{"formula": "antifluorite K₂S", "xc": "HSE06", "volume [Å3/atom]": 34, "observed": "volume = 33.65 Å³/atom (diffraction)"}
{"formula": "ThAu2Si2", "sg": "I4/mmm", "xc": "isotropic Eliashberg theory in PBEsol", "superconducting Tc within the isotropic approximation to Eliashberg theory [K]": 0.3}
{"formula": "KBiC₂O₆", "sg": "C2/c, #15", "xc": "r2SCAN", "computed electronic band gap [eV]": 4.6}
{"formula": "KGeF₃", "sg": "R3m, #160", "xc": "HSE06", "computed Eg^dir [eV]": 5.59}
{"formula": "SnSrS₂", "sg": "Pm, #6", "xc": "vdW-DF3-opt2", "heat of formation [eV/atom]": -1.4}
{"formula": "SnSrGeSe₃S", "sg": "P2₁/m, #11", "xc": "r2SCAN+rVV10", "volume [Å3/atom]": 28}
{"formula": "W₂PbK₂O₈", "sg": "R3̄m, #166", "xc": "HSE06", "computed Eg^dir [eV]": 5.22, "computed band-gap energy (incl. SOC) [eV]": 4.53}
{"formula": "Tc₃UC", "sg": "Pm3̄m, #221", "xc": "r2SCAN, from the optical spectrum", "plasma frequency ωp of the free electrons [eV]": 4.52}
{"formula": "ZrNI", "sg": "Cc, #9", "xc": "r2SCAN, of the electrons alone, at long wavelengths", "birefringence magnitude": 0.423, "index of refraction (n)": 2.409}
{"formula": "Ga2IBr", "sg": "P-1", "xc": "r2SCAN+D4", "computed electronic band gap [eV]": 0.9}
{"formula": "Hg₂Cs₃Cl₇", "sg": "I4/mmm, #139", "xc": "r2SCAN+rVV10", "maximum Brillouin figure of merit n⁷p²/(ρv) [10⁻⁹ m² s/kg]": 283.7, "pressure coefficient of the mean refractive index [10⁻³ per GPa]": 17.63, "maximum stress-optic coefficient [per TPa]": 29.43, "highest AO figure of merit for longitudinal acoustic waves [10⁻¹⁵ s³/kg]": 26.8}
{"formula": "LuTeI", "sg": "Cmcm, #63", "xc": "r2SCAN+rVV10", "frequency of the lowest Γ-point optical mode [cm⁻¹]": 40, "max. Gamma-point phonon frequency (incl. LO/TO splitting) [cm⁻¹]": 178}
{"formula": "CaCu4P2", "sg": "P42/mnm", "xc": "r2SCAN", "density ρ [g/cm³]": 5.96, "E_hull (compound itself excluded from the hull) [meV/atom]": -24, "crystal binding energy relative to isolated atoms [eV/atom]": 4.00, "Fermi-level density of states [per eV per atom]": 0.17}
{"formula": "KCsO", "sg": "P4/nmm, #129", "xc": "r2SCAN", "net spin moment [μB per atom]": 0.0}
{"formula": "HgBi₂Se₂Cl₄", "sg": "C2/m, #12", "xc": "r2SCAN", "density ρ [g/cm³]": 5.76, "E_hull (compound itself excluded from the hull) [meV/atom]": 81, "crystal binding energy relative to isolated atoms [eV/atom]": 2.47}
{"formula": "AlAu₇AgCu₂O₂", "sg": "P3m1, #156", "xc": "r2SCAN+rVV10", "density ρ [g/cm³]": 14.68, "E_hull (compound itself excluded from the hull) [meV/atom]": 42, "crystal binding energy relative to isolated atoms [eV/atom]": 4.36, "Fermi-level density of states [per eV per atom]": 0.21}